Calculated properties

With SOGGA, we obtain for carbon incorporated on the nitrogen sublattice (C(N)) in U₂N₂Te in I4/mmm (1 in 10) (remark: doubtful: it includes the strain energy of another functional's geometry) a substitution energy of 2.74 eV.

With r2SCAN+rVV10, we obtain for a neutral vacancy on the nickel sublattice (V(Ni)) in MnNi₂Zn in Fm-3m (32-atom cell, from the pure elements) a formation energy of 1.36 eV.

Calculations on nickel incorporated on the boron sublattice (Ni(B)) in chalcopyrite CuBS₂ (1 in 10) with TM yield a net spin moment of the cell of 2.925 μB and a largest spin moment on one atom of 1.190 μB.

With PBEsol, we obtain for Au₆Sn₃Bi(100) surface in Cmc2₁ (9.3 Å film) a density of states within about 0.2 eV of the Fermi level of 0.359 states/eV per atom.

Calculations on Co2PtNi3 in R-3m with PET-OMat-S (machine-learned potential) yield a shear modulus (Hill average) of 88.26 GPa, a Young's modulus (Hill average) of 230.4 GPa, an elastic constant C11 of 341.8 GPa, an elastic constant C12 of 145.4 GPa, an elastic constant C13 of 109.8 GPa and an elastic constant C33 of 363.1 GPa.

Calculations on a film, in (110) orientation, of Ru₃PtGeSi₃ (about 11 Å thick, with Ga for the outermost Si) with HSE06 yield a calculated band gap of 0.00 eV.

With PBEsol, we obtain for La₂RhSn₄(110) surface in Amm2 (8.1 Å film) a density of states within about 0.2 eV of the Fermi level of 0.704 states/eV per atom.

With r²SCAN, we obtain for ZnPo in F-43m a volume of 31.6 Å³/atom. Experiment gives ZnPo (F-43m) a volume of 31.39 Å³/atom (diffraction).

Calculations on silicon incorporated on the gallium sublattice (Si(Ga)) in GaAlTe₂ in P-6m2 (1 in 8) with r2SCAN+D3(BJ) yield a calculated widest gap near the Fermi level of 0.531 eV and a calculated gap between filled and empty levels of 0.000 eV.

Calculations on a neutral vacancy on the bromine sublattice (v(Br)) (site 2 of 3) in Na₃VBr₆ in C2 (30-atom cell) with r²SCAN yield a largest shift of a host atom of 0.343 Å.

Calculations on zinc incorporated on the gallium sublattice (Zn(Ga)) in Y₂Ir₃Ga in P6₃/mmc (1 in 6) with OFR2 yield a density of states within about 0.4 eV of the Fermi level of 0.666 states/eV per atom.

With SCAN+rVV10, we obtain for the (110) surface of Rb4KF5 in I4/m (12.4 Å film) an ionization potential of 5.80 eV.

With WC, we obtain for In substituting for W in a sheet of WMoS3Se (1 in 6) a net spin moment of the cell of 0.972 μB and a largest spin moment on one atom of 0.129 μB.

With PBEsol, we obtain for Y₂Pd₂Cu₃(100) surface in C2/m (8.9 Å film) a work function of 3.40 eV.

Calculations on potassium ditungstate (K₂W₂O₇) in P2₁/c with HSE06 yield a calculated band gap of 3.75 eV.

With HSE06, we obtain for a neutral vacancy on the magnesium sublattice (V(Mg)) in Mg₃ZrIr₄ in Im-3m (32-atom cell) (remark: doubtful: the average over energy may be far from the value at the Fermi level itself, and can even change the other way) a density of states within about 0.4 eV of the Fermi level of 0.288 states/eV per atom.

With PBEsol, we obtain for the (010) surface of USi in Pnma (7.0 Å film) (remark: doubtful: the result may have an error that comes from the set-up or the analysis) a largest spin moment on one atom of 0.890 μB.

Calculations on a sheet of Sn3S4Se2 in R3 (3 layers) with rVV10 (remark: doubtful) yield an electron affinity of 5.36 eV.

With r²SCAN, we obtain for a neutral Ba vacancy in BaYAgS2Se in Cmcm (36-atom cell) a calculated widest gap near the Fermi level of 2.066 eV and a calculated gap between filled and empty levels of 0.000 eV.

Calculations on indium incorporated on the magnesium sublattice (In(Mg)) (next to 6 Mg and 8 Y) in Mg₃Y₄Ga in P4/mmm (1 in 12) with optB86b-vdW (remark: doubtful: it includes the strain energy of another functional's geometry) yield a substitution energy of -1.13 eV.

With BLYP, we obtain for V₃Sn₅Ge in C2 (remark: doubtful: it includes the strain energy of another functional's geometry) an energy of mixing from VGe2 and VSn2 in the P6222 structure of 20.64 meV/atom.

With HISS, we obtain for Sc₂Zn(100) surface in I4/mmm (8.1 Å film) a calculated band gap of 0.00 eV.

Calculations on the (001) surface of vanadium(III) fluoride (VF₃) in Pnma (7.8 Å film) with r²SCAN yield a density of states within about 0.2 eV of the Fermi level of 0.319 states/eV per atom, a spin polarisation near the Fermi level of 100 % and a largest spin moment on one atom of 1.931 μB.

With r²SCAN, we obtain for Fe₁₆IrAu in C2/m (remark: doubtful: it includes the strain energy of another functional's geometry) an energy of mixing from Fe8Ir and Fe8Au in the I4/mmm structure of 6.757 meV/atom.

With r2SCAN+rVV10, we obtain for platinum incorporated on the nickel sublattice (Pt(Ni)) in Ni₂As in Fm-3m (1 in 16) a substitution energy of 0.31 eV.

With MACE-MPA-0 (machine-learned potential), we obtain for BaZrSn2O7 in C2 a volume of 16.9 Å³/atom.

Calculations on the (11-20) surface of Sc4InSnC2 in P-6m2 (6.6 Å film) with r2SCAN+SOC yield a work function of 2.79 eV.

Calculations on Pb₂HgS₃(100) surface in C2/m (18.0 Å film) with PBEsol yield a surface energy of 0.39 J/m2.

Calculations on aluminum incorporated on the indium sublattice (Al(In)) in wolframite-type indium niobate (1 in 4) with r²SCAN yield a substitution energy of -2.81 eV.

With r²SCAN, we obtain for hafnium incorporated on the zirconium sublattice (Hf(Zr)) (site 1 of 2) in ZrCo₃B₂ in R-3m (1 in 6) a density of states within about 0.4 eV of the Fermi level of 0.488 states/eV per atom.

With HISS, we obtain for sodium incorporated on the barium sublattice (Na(Ba)) (site 1 of 3) in hexagonal perovskite Ba₅Ta₄O₁₅ (1 in 5) (remark: doubtful) a net spin moment of the cell of 1 μB.

Calculations on Ba4InO in I41/a with r2SCAN+rVV10 yield a volume of 43.4 Å³/atom.